rVV10 gives AlB3N4 (Imm2) (at 4 GPa) a calculated band gap of 2.3 eV.

EAM (force field) predicts that NiFe (R-3m) (+1% biaxial strain in the (0001) plane) has a volume of 11 Å³ per atom. As measured, unstrained NiFe (P4/mmm) has a volume of 11.49 Å³/atom (diffraction).